Compound, Space group, System, Method, Remark, Result, observed
CoNi2Al3, #123, -, GGA-PBE, -, computed bandgap energy 0.00 eV, -
PbTiO3, #35, "O-site Cl (ClO) (2-fold site), -2.4% biaxial strain in the (110) plane, 1/24 doping", r2SCAN meta-GGA, doubtful, net spin magnetisation per cell 0.111 Bohr magnetons; largest atomic spin magnetic moment 0.013 Bohr magnetons, -
AlGa3P4, P-43m, -, GGA-PBEsol, -, frequency of the highest optical mode at Γ in the computed cell 430.1 cm⁻¹; enthalpy of mixing ΔH_mix from the F-43m end members GaP and AlP 3.178 meV atom⁻¹, -
Al3P2As (11-20) surface, #156, 3.9 Å thick layer, GGA-PBEsol, -, computed bandgap energy 2.07 eV, -
In2AlP2Sb, #156, "P-site Se (SeP) (next to 1 Al and 3 In), 1/8 substitution", GGA-PBEsol, -, cell length a 4.231 angstrom; c 10.40 angstrom; average distance from the dopant site to its 4 nearest neighbors 2.672 angstrom; ΔV_atom/V_atom 1.823 %, -
Ta3WMo2, #38, "Mo-site Ag (AgMo) (14-fold site), 25% Ag doping", GGA-PBEsol, -, electronic DOS in a window of about ±0.4 eV centered on the Fermi energy 0.776 states/eV per atom, -
rutile TiO2, P42/mnm, "(001) surface, 8.8 Å film", PBE+U, -, E_vac − E_CBM 3.42 eV, "TiO2 (rutile, P42/mnm): electron affinity 4 eV (single crystal, derived from Au barrier height, assuming effective mass 9 m0, Au Schottky barrier)"
MnCuCdAl, P4mm, -, WC, -, net magnetization 0.65 μB per atom, -
ordered CdS0.75Se0.25 (0 1 0) surface, #8, 8.5 Å thick layer, PBE+D3, -, ionization energy 5.98 eV, -
ordered SiSe0.5S1.5, #5, -, SevenNet-l3i5+D3(BJ) (machine-learned potential), -, transverse sound velocity vt of the polycrystalline aggregate 2.547 km/s; ΘD (elastic) 298.6 K, -
Ga2Al3AsSb4, Imm2, "(100) surface, 6.5 Å film", DFT-LDA, doubtful: it includes the strain energy of another functional's geometry, surface energy per unit area 0.75 J/m², -
L12 Cu3Au (1 1 1) surface, #221, 6.4 Å thick layer, PET-OMAD-S (machine-learned potential), -, surface energy per unit area 1.39 J/m², -
LaYTa2O8, #3, -, DFT-LDA, -, electron effective mass m* 1.62 m_0, -
MnCoF4 (1 0 0) surface, #65, 6.7 Å thick layer, GGA-PBEsol, not the ground state, work function Φ 5.28 eV, -
Bi2Sb2SeTe5, #8, -, GGA-PBEsol, -, G_Hill 20.89 GPa; aggregate Young's modulus Y (VRH) 51.74 GPa, -
WMo2S6, #8, -, GFN1-xTB (tight binding), doubtful: it relaxed to a cell whose proportions differ from the given one's by over 8%, computed maximum bandgap in the neighbourhood of the Fermi energy 1.294 eV; computed gap between the highest occupied and lowest unoccupied levels 1.294 eV, -
Al2NP, #160, -, GGA-PBEsol, -, average volume per atom 14.9 Å^3/atom, -
YIn2N3, Immm, "(010) surface, 7.2 Å film", PBE+rVV10L, -, computed bandgap energy 0.40 eV, -
Ti2MoCN2, #187, "N-site S (SN), 1/8 substitution", GGA-PBEsol, -, substitutional energy 1.72 eV, -
ordered Ta0.5Nb0.5C, #166, "neutral Nb-site vacancy (VNb), 28-atom supercell", GGA-PBEsol, -, electronic DOS in a window of about ±0.4 eV centered on the Fermi energy 0.281 states/eV per atom, -
ZrTiO4, I-4m2, -, HSE06 hybrid DFT, -, computed Eg (direct) 4.084 eV, "ZrTiO4 (alloy, Pbcn): band gap 3.65 eV (diffuse reflectance at room temperature)"
In2GaAl3N6, #156, "neutral In-site vacancy (VIn) (site 2 of 2), 36-atom cell, chemical potentials of the pure elements", GGA-PBE, -, formation enthalpy 5.11 eV, -
Ru3Rh (0 0 1) surface, #63, 6.5 Å thick layer, GGA-PBE, -, avg. NN distance rNN 2.603 angstrom; film thickness measured between the outermost atomic centers 4.311 angstrom; shortest nearest-neighbor distance 2.582 angstrom, -
AgAu2, #71, -, EAM (force field), -, average volume per atom 16.8 Å^3/atom, -